Crystal & Space group & Method & Volume per atom [Å³/atom] & measured \\
\hline
hexagonal YH3O3 & P63/m & GGA-PBEsol & 8 & volume = 8.59 Å³/atom (diffraction) \\